ScTiCu₂Si₂ (scandium titanium copper silicide) (No. 11) | PET-OMAD-S (machine-learned potential) | Voigt–Reuss–Hill shear modulus: 67.39 GPa | Hill-averaged Young's modulus: 171.7 GPa | polycrystalline Poisson's ratio ν (Hill average): 0.274 | polycrystalline longitudinal sound velocity: 6.361 km/s | transverse sound velocity vt of the polycrystalline aggregate: 3.550 km/s | θD from elastic constants: 484.9 K
CaCuZn₂Se₄ (calcium copper zinc selenide) (No. 121), +2.4% uniaxial strain along [110], other dimensions held | DFT-PBEsol | energy relative to the unstrained structure: 2.583 meV/atom | uniaxial stress (tension positive): 1.457 GPa
Rb₂SnCl₄I₂ (No. 139) | PBEsol+D3(BJ) | formation energy: -1.54 eV/atom
Cs2TlAlCl6 (Fm-3m) | DFT (LDA) | formation energy: -1.85 eV/atom
CSe2 (P42/mnm), +2.25% shear strain between [110] and [001] | HSE06+D3 | mean distance to the closest neighbouring atom: 1.686 angstrom | shortest C–neighbor distance in the first coordination shell: 1.686 angstrom | longest C–X distance (X = first-shell neighbor): 1.686 angstrom
C₄Cl₄S₃ (No. 2), -0.75% biaxial strain in the (001) plane | rVV10 | cell volume per atom: 20.1 A^3/atom [lab value: unstrained C4Cl4S3 (P-1): volume = 21.18 Å³/atom (180 K, diffraction)]
Mo16AgAu (C2/m) | DFT-PBEsol | bulk modulus B: 253 GPa
Au₂CdGeS₃Se (No. 8) | SCAN (remark: doubtful: it includes the strain energy of another functional's geometry) | formation energy: -0.27 eV/atom
Mg14Si5O24 (Pbam), +2% biaxial strain in the (001) plane, other dimensions held | rigid-ion Morse (force field) | energy relative to the unstrained structure: 8.535 meV/atom | average of the two in-plane principal stresses (tension taken as positive): 6.440 GPa
Zr₂FeIr₂CoAl₂ (No. 115) | MACE-MPA-0 (machine-learned potential) | formation energy: -0.66 eV/atom
GeSn6C (R3m) | SCAN | average DOS within approximately ±0.2 eV of the Fermi level: 0.294 states/eV per atom
TaMoCo5Ru (P4/mmm) | MGGAC (remark: doubtful: a missing or small moment may come from starting with too little spin, or none) | average DOS within approximately ±0.2 eV of the Fermi level: 0.644 states/eV per atom
Ta₅C₃P₂ (No. 166) | DFT-PBEsol | cell volume per atom: 12.7 A^3/atom
Ti4TaCrGe4 (P3m1) | PET-OMat-S (machine-learned potential) (remark: without LO-TO splitting) | highest-frequency Γ mode without LO–TO splitting: 309 cm⁻¹
BaGd₂Te₃ (barium gadolinium telluride) (No. 12) | DFT-r2SCAN | total magnetic moment per atom: 0.00 μ_B/atom
YbSb2O4I (P4/mmm) | MACE-MPA-0 (machine-learned potential) (remark: without LO-TO splitting) | highest-frequency Γ mode without LO–TO splitting: 477 cm⁻¹
intermetallic VMn₂ (No. 227) | SCAN+rVV10 | formation energy: 0.11 eV/atom
delafossite YCuO₂ (No. 166), +1.2% biaxial strain in the (10-10) plane | GW (G0W0@PBE) | theoretical Eg: 3.78 eV [lab value: unstrained YCuO2 (phase not stated): optical gap = 3.5 eV]
Y₆ScInN₈ (yttrium scandium indium nitride) (No. 10), -0.8% uniaxial strain along [100] | DFT-r2SCAN | a-axis length: 5.881 angstrom | b lattice parameter: 3.422 angstrom | unit-cell edge length c: 11.26 angstrom | density: 5.991 g cm⁻³ | mean distance to the closest neighbouring atom: 2.386 angstrom | shortest Sc–neighbor distance in the first coordination shell: 2.332 angstrom
intermetallic PdNiIn₂ (No. 156) | PET-OMat-S (machine-learned potential) | frequency of the lowest Γ-point optical mode (negative values denote imaginary frequencies): 48.93 cm⁻¹
Pb2H7NS (Cc) | B1WC | theoretical Eg^dir: 2.512 eV
intermetallic Zr₃Fe₂Cu (No. 123) | DFT (LDA) | cell volume per atom: 15.3 A^3/atom
In2Al4N5P (P3m1) | DFT-HSE06 | average DOS within approximately ±0.4 eV of the Fermi level: 0.034 states/eV per atom
CsKTeSe (No. 156) | DFT-r2SCAN | cell volume per atom: 44.8 A^3/atom
Ca₂Ni₃CuSnSi (No. 156) | DFT-r2SCAN | cell volume per atom: 18.6 A^3/atom
SbGaSeTe₂ (No. 160), at 4 GPa | DFT (LDA) | cell volume per atom: 24.5 A^3/atom
4H-germanium, +3% uniaxial strain along [0001] | HSEsol | theoretical Eg^dir: 0.327 eV
MgVO3 (Cmcm), -3% biaxial strain in the (010) plane, other dimensions held | LDA+U | reciprocal of the direction-averaged inverse hole effective mass: 6.820 m_0 | highest spin magnetic moment among all atomic sites: 1.033 Bohr magnetons
La₂Cu₄P₃ (lanthanum copper phosphide) (No. 119) | DFT-HSE06 | frequency of the lowest Γ-point optical mode (negative values denote imaginary frequencies): -41.65 cm⁻¹
Hg2Zn3S5 (R3m), -1% uniaxial strain along [1-100] | DFT-r2SCAN | theoretical Eg: 0.91 eV
C5H10N2Te2 (C2/c), at 6 GPa | HSE06+D3(BJ) | theoretical Eg: 1.68 eV
GeSiO₄ (No. 8), Cm order with 50% unlike pairs | DFT-r2SCAN | formation energy: -2.38 eV/atom